Crystal	Symmetry	System	Functional	Remark	Theoretical energy band gap [eV]	experimental value
wolframite-type ScTaO4	P2/c	-	r2SCANh	-	5.53	-
HfS2	-	ultrathin sheet	HSE06	-	2.00	-
YSc7N8	Cmmm	-	PBE	-	0.00	-
FePt2NiSi2	No. 166	-	PBE	-	0.00	-
ordered Mg0.5Cd0.5S0.5Se0.5	No. 25	-	HSEsol	-	2.54	-
TiSn3S4Se4	No. 12	-	r2SCAN	-	0.29	-
YSc2InN4	I4/mmm	-2.4% uniaxial strain along [110]	r2SCAN	-	0.96	-
ordered GeS0.25Se0.5Te0.25	No. 6	-	LDA	-	0.50	-
Ba4BiSb	No. 107	(001) plane strained biaxially by -2.4%	r2SCAN+D3(BJ)	-	0.00	-
TlGaSeTe	No. 187	-	LDA	-	0.00	-
GaP	No. 166	biaxially strained by -2.4% in the (10-10) plane, cell otherwise fixed	mBJ	-	1.47	unstrained GaP (zincblende, F-43m): band gap = 2.25 eV (300 K)
PbZrO3	No. 38	biaxially strained by +3% in the (100) plane, cell otherwise fixed	PBE	-	2.65	-
WS2	-	ultrathin sheet, ε_biax = +1.2% in plane	LDA	-	1.83	-
TiAlN2	No. 156	-	PBEsol	-	0.00	-
Zn2NBr	No. 156	lattice parameters set to Zn2NI values	PBE+rVV10L	doubtful: the gap is so narrow that the bands may be crossed or inverted	0.10	unstrained Zn2NBr (Pna21): band gap = 3.28 eV
LuNbO4	No. 115	-	GW (G0W0@PBE)	doubtful: the step to a band edge, which was taken from another method's bands, may not hold here	1.19	-
YZnPO	No. 166	(10-10) plane strained biaxially by -0.8%	PBEsol	-	1.16	-
ordered Sc0.6Al0.4N	No. 139	-	PBEsol	-	0.00	-
ordered Na0.5Li0.5NbO3	No. 146	-	HSE03	-	4.38	-
Ba2TeSeO6	No. 6	-	PBE	-	3.13	-
A-type Y2O3	No. 164	(0001) plane strained biaxially by +1%	GW (G0W0@PBE)	-	5.70	unstrained Y2O3 (Ia-3): band gap = 5.6 eV (approximate)
rutile TiO2	P42/mnm	+1.5% biaxial strain in the (100) plane	GFN1-xTB (tight binding)	-	1.43	unstrained TiO2 (rutile, P42/mnm): band gap = 3.05 eV (crystalline)
Si3CGe2	No. 156	(0001) plane strained biaxially by +1%	optB88-vdW	-	0.00	-
ordered Ga0.5Al0.5P0.5Sb0.5	No. 25	(010) plane strained biaxially by -1%	WC	-	0.26	-